First-principles data

Formula	Space group	Case	Functional	Remark	Result	measured
Ca2CoSn8	P4/mmm	neutral Sn_Ca, 33-atom supercell	AM05	-	density of states within about 0.4 eV of the Fermi energy 0.462 states/eV per atom	-
Ag5Al	Cmmm	(010) surface plane, 18.1 Å thin film	EAM (force field)	-	γ_surf 0.96 J m⁻²	-
δ-TaNO	-	neutral v_Ta, 30-atom supercell	r²SCAN	-	total spin moment per cell 3 Bohr magnetons	-
RuO2	C2/m	(100) surface, 6.9 Å film	r²SCAN+rVV10	-	work function Φ 5.78 eV	RuO2 (tetragonal, P42/mnm): work function = 5.2 eV
MoVS2Se2	P-6m2	neutral Se_S, 24-atom supercell, elemental reference states	MACE-MPA-0 (machine-learned potential)	doubtful: it includes the strain energy of another functional's geometry	formation energy 0.29 eV	-
V2ZnN	R-3m	-	HSE	-	density of states within about 0.2 eV of the Fermi energy 0.400 states/eV per atom; mean carrier speed at the Fermi energy 4.591 10⁵ m/s	-
Mn2Rh9Cu	P4/mmm	neutral Cu_Mn, 48-atom supercell, elemental reference states	r²SCAN	-	formation energy 1.20 eV	-
GaAlGe	F-43m	(110) surface plane, 4.4 Å thin film	r²SCAN	-	γ_surf 0.75 J m⁻²	-
wolframite-type GaTaO4	-	-	SCAN	-	computed maximum bandgap in the neighbourhood of the Fermi energy 4.002 eV; computed E_gap (HOMO-LUMO) 4.002 eV	band gap = 4.61 eV (powder, diffuse reflectance)
Ca	-	slab model of the (0001) surface, ~13 Å thick, outermost Ca replaced by Sr	HISS+SOC	-	computed energy band gap 0.00 eV	-
Pb2SSe	Pmn2_1	-	r²SCAN	-	heat of formation -0.67 eV/atom	-
FeRh2Al8	-	(001) film, about 11 Å thick (on the ordered crystal's own axes)	PBEsol+DMFT	not the ground state	computed energy band gap 0.00 eV	-
Ti4C3Bi	R-3m	(11-20) surface plane, 6.3 Å thin film	MACE-MPA-0 (machine-learned potential)	-	γ_surf 2.22 J m⁻²	-
Ba4Sr5Ir	I4/mmm	neutral Ir_i, 30-atom supercell	vdW-DF-cx	-	density of states within about 0.4 eV of the Fermi energy 0.829 states/eV per atom	-
TiAg2Cu3Al4	Cm	(010) surface, 4.1 Å film	WC	-	work function Φ 4.22 eV	-
Co2AsTe2	P6_3/mmc	2D form, 3L	r²SCAN+rVV10	-	work function Φ 4.82 eV	-
Ta7W	P-4m2	-	PET-OMAD-S (machine-learned potential)	-	transverse elastic wave velocity in the polycrystal 1.968 km s⁻¹; ΘD (elastic) 252.7 K	-
alpha-ThCl4	-	(110) surface plane, 9.1 Å thin film	HSE	-	average nearest-neighbour interatomic distance 2.709 angstrom; separation of the film's two opposite outermost atomic planes 10.96 angstrom; shortest interatomic distance d_min 2.537 angstrom	-
Fe6CoNi5	P4/mmm	Ru_Co, 1 in every 4 substituted	GGA-PBEsol	-	length of lattice vector a 3.504 angstrom; cell length c 10.55 angstrom; mean dopant–neighbour distance over the 12 closest atoms 2.504 angstrom; lattice volume change on a per-atom basis 0.346 %	-
BaCoO3	R-3m	Ir substituting for Co (site 1 of 2), 1 in 6	GGA-PBEsol	-	density of states within about 0.4 eV of the Fermi energy 0.563 states/eV per atom; spin polarization near the Fermi level -53.08 %; total spin moment per cell 10.01 Bohr magnetons; largest single-site spin moment (m_max) 2.353 Bohr magnetons	-
Mg4Ag3Sn	R-3m	(11-20) surface plane, 9.5 Å thin film	GGA-PBEsol	-	γ_surf 0.76 J m⁻²	-
CaHfN2	R-3m	(11-20) surface plane, 11.4 Å thin film	r²SCAN+D3(BJ)	-	valence band maximum below the vacuum level 3.16 eV	-
LuCu2Si2	I4/mmm	(100) surface plane, 7.7 Å thin film	HSE	-	work function Φ 4.30 eV	-
ScAsTe	Pnma	(010) surface plane, 9.7 Å thin film	HSE	-	work function Φ 4.76 eV	-